DFT results

We ran r2SCAN+rVV10 on Hg1 Na2 Pb1 (space group Cmcm) and found that its shear modulus is 11 GPa and its Young's modulus is 29 GPa.

When Au1 Ga1 Mg1(30-32) surface (space group P-62m) is calculated with DFT-r2SCAN, the work function is 4.0 eV.

When chalcopyrite ZnSnP2 is calculated with Boltzmann equation in r2SCAN+rVV10, the share of the lattice thermal conductivity that is tunnelling between modes at 300 K by the Boltzmann equation in r2SCAN is 0.42 %, the ratio of the best direction's lattice thermal conductivity to the worst's at 300 K by the Boltzmann equation in r2SCAN is 1.03, the lattice thermal conductivity in its worst direction at 300 K by the Boltzmann equation in r2SCAN is 39.99 W/(m K), the mean width of the phonons, as a share of their frequency, at 300 K by the Boltzmann equation in r2SCAN is 0.34 % and the mean lattice thermal conductivity at 300 K by the Boltzmann equation in r2SCAN is 40.37 W/(m K). Experimentally, ZnSnP2 (I-42d) has a thermal conductivity of 4.2 W/(m K) (polycrystal, 300 K, flash thermal diffusivity).

We ran r2SCAN+rVV10 on C4 Hf6 Pt1 (space group C2/m) and found that its bulk modulus is 189 GPa.

We ran DFT-HSE06 on Na1 P2 S6 Sb1 (space group P21) and found that its calculated band gap is 3.0 eV.

When Ga1 Nb5 Sb2(001) surface (space group I4/mcm) is calculated with DFT-r2SCAN, the work function is 3.8 eV.

When Ta11 W5 (space group Pm) is calculated with DFT-r2SCAN, the bulk modulus is 232 GPa.

We ran DFT-r2SCAN on Ba3 Cr1 S5(10-11) surface (space group P63/mcm) (remark: perhaps lowered by a distortion) and found that its surface energy is 0.5 J/m².

We ran r2SCANh on O13 Sr1 Ti6 (space group P-1) and found that its net moment is 0.0 μB per atom.

We ran DFT-r2SCAN on Co2 Ga3 Sr1(120) surface (space group Cmcm) and found that its surface energy is 1.2 J/m².

When Gd3SbO7 (space group Cmcm) is calculated with DFT-r2SCAN, the shear modulus is 89 GPa and the Young's modulus is 227 GPa.

When Cu1 S3 Tl1 Zr1 (space group Cmcm) is calculated with DFT-HSE06, the lattice thermal conductivity along a at 300 K by the Boltzmann equation in HSE06 is 2.02 W/(m K), the lattice thermal conductivity along b at 300 K by the Boltzmann equation in HSE06 is 0.26 W/(m K), the lattice thermal conductivity along c at 300 K by the Boltzmann equation in HSE06 is 1.56 W/(m K), the free path beyond which half of the heat is carried at 300 K by the Boltzmann equation in HSE06 is 3.5 nm, the mean lattice thermal conductivity with one isotope of each element at 300 K by the Boltzmann equation in HSE06 is 1.29 W/(m K) and the share of the heat-carrying phonons' scattering that is by four-phonon collisions at 300 K by the Boltzmann equation in HSE06 is 20.2 %.

When Al3 O6 Sn1 (space group R-3) is calculated with DFT-r2SCAN, the density is 4.64 g/cm³, the energy above competing phases is 437 meV/atom and the cohesive energy is 5.57 eV/atom.

We ran DFT-PBEsol on Co3 Tl1 Zr3 (space group Cmcm) and found that its volume is 17 Å³ per atom.

When C2 Fe1 Mg1 (space group Amm2) is calculated with DFT-PBEsol, the shear modulus is 65 GPa and the Young's modulus is 170 GPa.

When Nb4 O15 Sr5(0001) surface (space group P-3m1) is calculated with DFT-r2SCAN, the surface energy is 0.9 J/m².